DFT results

According to DFT (PBEsol), 2H-BaMnO3 (P63/mmc, no. 194) has a D_calc of 5.984 g/cm3, an average nearest-neighbor distance ⟨dNN⟩ of 2.084 Å, an a of 5.635 Å, a lattice constant c of 4.848 Å and a shortest distance between manganese and a neighbouring atom of 1.900 Å. Experimentally, BaMnO3 (P63/mmc) has a = 5.7, c = 4.8 Å (BaNiO3 type, low-temperature form). Experimentally, BaMnO3 (β, hexagonal, P63/mmc) has a density of 6.07 g/cm³ (pycnometry). At the DFT (PBE) level, CuCdGe2O6 (R3) shows a D_calc of 6.288 g/cm3, an average nearest-neighbor distance ⟨dNN⟩ of 1.957 Å, an a of 5.117 Å, a lattice constant c of 14.58 Å and an average distance from the Cu site to its 6 nearest neighbors of 2.195 Å. At the DFT (PBEsol) level, rhombohedral Sr2Hg4CdAl (R-3m, no. 166) shows a D_calc of 9.462 g/cm3, an average nearest-neighbor distance ⟨dNN⟩ of 3.158 Å, an a of 5.171 Å, a lattice constant c of 25.40 Å and an average distance from the Al site to its 14 nearest neighbors of 3.374 Å. At the DFT (r2SCAN) level, rutile GeO2 (P42/mnm) shows a D_calc of 6.223 g/cm3, an average nearest-neighbor distance ⟨dNN⟩ of 1.877 Å, an a of 4.410 Å, a lattice constant c of 2.870 Å and an average distance from the Ge site to its 6 nearest neighbors of 1.888 Å. As measured, GeO2 (P42/mnm) has a density of 6.24 g/cm³ (tetragonal) and a = 4.396 Å (298 K, X-ray powder diffraction). At the DFT (PBEsol) level, orthorhombic ordered AlP0.5As0.5 (Ima2, no. 46) shows a D_calc of 3.065 g/cm3, an average nearest-neighbor distance ⟨dNN⟩ of 2.395 Å, an a of 7.883 Å, a lattice constant b of 7.884 Å and a lattice constant c of 11.15 Å. According to DFT (PBEsol), monoclinic ordered CdSe0.5Te0.5 (C2/m, no. 12) has a D_calc of 7.228 g/cm3, an average nearest-neighbor distance ⟨dNN⟩ of 2.820 Å, an a of 13.70 Å, a lattice constant b of 4.085 Å, a lattice constant c of 7.206 Å and a β (conventional cell) of 100.5 deg. At the DFT (PBEsol) level, CdHgTe2 (P4/mmm) shows a D_calc of 8.700 g/cm3, an average nearest-neighbor distance ⟨dNN⟩ of 3.000 Å, an a of 4.251 Å, a lattice constant c of 6.000 Å and an average distance from the Hg site to its 6 nearest neighbors of 3.004 Å. According to DFT (r2SCAN), TaCr2 (P63/mmc) has a D_calc of 11.53 g/cm3, an average nearest-neighbor distance ⟨dNN⟩ of 2.549 Å, an a of 4.869 Å, a lattice constant c of 7.993 Å and an average distance from the Ta site to its 16 nearest neighbors of 2.889 Å. Experimentally, it has a density of 11.2 g/cm³ (C14) and a = 4.925, c = 8.062 Å (MgZn2 type (C14), high-temperature phase). At the DFT (PBE) level, orthorhombic AgGaSeS (I212121, no. 24) shows a D_calc of 4.994 g/cm3, an average nearest-neighbor distance ⟨dNN⟩ of 2.428 Å, an a of 5.824 Å, a lattice constant b of 5.995 Å, a lattice constant c of 10.99 Å and an average distance from the Ga site to its 4 nearest neighbors of 2.400 Å. According to DFT (PBEsol), In2GaBTe6 (P-6m2) has a D_calc of 6.110 g/cm3, an average nearest-neighbor distance ⟨dNN⟩ of 2.661 Å, an a of 4.424 Å, a lattice constant c of 17.25 Å and an average distance from the B site to its 5 nearest neighbors of 2.476 Å. According to DFT (PBE), orthorhombic TlGaSeTe (Ima2, no. 46) has a D_calc of 6.617 g/cm3 and an average nearest-neighbor distance ⟨dNN⟩ of 2.746 Å. At the DFT (r2SCAN) level, tetragonal ordered MgSe0.8Te0.2 (I-4m2, no. 119) shows a D_calc of 3.404 g/cm3, an average nearest-neighbor distance ⟨dNN⟩ of 2.601 Å, an a of 4.282 Å, a lattice constant c of 30.07 Å and an average distance from the Mg site to its 4 nearest neighbors of 2.618 Å.